Formula & Symmetry & System & Functional & Remark & Result & observed \\
\hline
Mo2SSe3 & P-6m2 & -1.5% biaxial strain in the (0001) plane & GFN1-xTB (tight binding) & doubtful: it relaxed to a cell whose proportions differ from the given one's by over 8% & volume 19.1 Å³/atom & - \\
ThPt2Ge2 & I4/mmm & - & DFT (r2SCAN) & - & volume 19.2 Å³/atom & - \\
monoclinic W$_{2}$TaSi$_{3}$ & Cm & - & WC & doubtful: it includes the strain energy of another functional's geometry & energy of formation -0.29 eV/atom & - \\
SnGe3Se3Te & Pm & - & rVV10 & - & calculated band gap 0.37 eV & - \\
hexagonal La$_{3}$In & P6$_{3}$/mmc & -2.4% biaxial strain in the (10-10) plane & DFT-PBEsol & - & volume 30.0 Å³/atom & unstrained La3In (Pm-3m): volume = 32.88 Å³/atom (diffraction) \\
YNi2P2 & I4/mmm & - & DFT-PBE & - & resistivity times mean free path, ρλ (along c) 12.85 10⁻¹⁶ Ω m² & - \\
tetragonal BaSc$_{2}$HfO$_{6}$ & P4/mmm & - & SevenNet-0 (machine-learned potential) & - & lowest optical phonon at the zone centre (negative if imaginary) -283.0 cm⁻¹ & - \\
HgTe & P3221 & - & DFT (r2SCAN) & doubtful & mean electron mass 0.35 m_e & HgTe (F-43m): electron mass = 0.029 m_e (2e+15 carriers per cm³, bulk) \\
monoclinic NaLiV$_{2}$O$_{6}$ & C2/c & -2% biaxial strain in the (001) plane & DFT-PBEsol & - & longest distance from V to its first shell of neighbours 1.793 Å; strain normal to the (001) plane 0.955 % & - \\
rhombohedral ScIn$_{2}$GaO$_{6}$ & R3 & +1% biaxial strain in the (0001) plane & DFT-PBE & - & strain normal to the (0001) plane -0.903 % & - \\
B1 zirconium nitride & - & +3% uniaxial strain along [001], other dimensions held & DFT (r2SCAN) & - & density of states at the Fermi level 0.340 states/eV per atom; mean Fermi velocity 9.982 10⁵ m/s; energy relative to the unstrained cell 16.60 meV/atom; uniaxial stress, positive in tension 13.91 GPa & - \\
rock-salt scandium nitride & - & +1.2% biaxial strain in the (001) plane & LAK & - & energy relative to the unstrained cell 2.805 meV/atom; mean in-plane stress, positive in tension 4.595 GPa & - \\
hexagonal tin carbide & P$\bar{6}$m2 & - & rev-vdW-DF2 & - & density 7.386 g/cm³; mean distance to the nearest neighbour 2.457 Å; lattice constant a 3.333 Å; lattice constant c 3.055 Å; shortest distance from Sn to another atom 2.457 Å & - \\
CuAu-ordered Ga$_{2}$PAs & - & - & DFT-PBEsol & - & volume 21.3 Å³/atom & - \\
orthorhombic Sc$_{2}$PbHfO$_{6}$ & Pmn2$_{1}$ & - & hybrid DFT (HSE06) & - & calculated band gap 4.44 eV & - \\
rock-salt titanium nitride & - & +1.5% biaxial strain in the (001) plane & PET-OMAD-S (machine-learned potential) & - & energy relative to the unstrained cell 8.303 meV/atom; mean in-plane stress, positive in tension 9.178 GPa & - \\